Computed values

Calculations on CrMgPt₂ (P4/mmm) with DFT-r2SCAN yield a maximum local magnetic moment of 3.46 μ_B, a saturation magnetisation μ_0M_s of 0.00 T, a spin polarization ratio at the Fermi energy (absolute value) of 0.00 % and an energy change from FM to the most stable non-FM ordering of -57 meV per magnetic atom.
With DFT-r2SCAN, we obtain for Ra4TiO6 (C2/m) a ρ of 8.28 g/cm3, an energy relative to competing phases of 45 meV atom⁻¹ and a crystal binding energy relative to isolated atoms of 5.42 eV per atom.
With DFT-r2SCAN, we obtain for Ba₈O₂₄Re₂W₃ (R-3m) an atomic volume of 14.7 A^3/atom. Measurements on it find a volume of 14.64 Å³/atom (diffraction).
Calculations on MgO₄V₂ (I4₁/a) with r2SCAN+U yield a bulk modulus K of 176 GPa.
Calculations on In₃La₇O₂ (I4/mmm) with DFT-r2SCAN yield a calculated bandgap of 0.00 eV.
Calculations on Ba2Nb7O8Cl2 (I4/mmm) with DFT-r2SCAN yield a calculated bandgap of 0.00 eV.
Calculations on PdRh₇TeZn₆ (P3m1) with DFT-r2SCAN yield an atomic volume of 14.0 A^3/atom.
With the study of doping limits (r2SCAN+rVV10, against HSE06's band edges), we obtain for ZnAlPSe (R3m) a Fermi-level limit for hole doping, measured upward from the top of the valence band of 0.80 eV, a depth of the n-type pinning level below the bottom of the conduction band of 0.81 eV and a lower of the n-type and p-type doping limits of 0.80 eV.